Crystal	Symmetry	Theory	Result	experiment
BaBe$_4$CaP$_4$	Cmmm	r2SCAN meta-GGA	energy of formation -0.81 eV per atom	-
Au$_2$Ba$_3$Sb$_4$Zn$_2$	P-3m1	r²SCAN+rVV10	net moment 0.00 μB per atom	-
CdNiSnSr$_6$	Immm	r2SCAN meta-GGA	volume 37.1 Å³ per atom	-
F$_6$K$_2$Os	P-3m1	r²SCAN+rVV10	density 4.95 g/cm³; energy above competing phases -29 meV/atom; cohesive energy 4.30 eV/atom	-
Al$_3$Bi$_2$F$_{17}$Na$_2$	C2/m	r²SCAN+rVV10	volume 12.3 Å³ per atom	-
Na2CuHgF7	Imma	r2SCAN meta-GGA	calculated band gap 1.07 eV	-
As$_2$S$_3$	R3c	r²SCAN+rVV10	volume 25.8 Å³ per atom	As2S3 (P21/c): volume 23.14 Å³/atom (diffraction)
B$_2$NiSc	Pnma	r2SCAN meta-GGA	density 5.09 g/cm³; energy above competing phases 70 meV/atom; cohesive energy 5.93 eV/atom; states at Fermi level 0.37 per eV per atom	-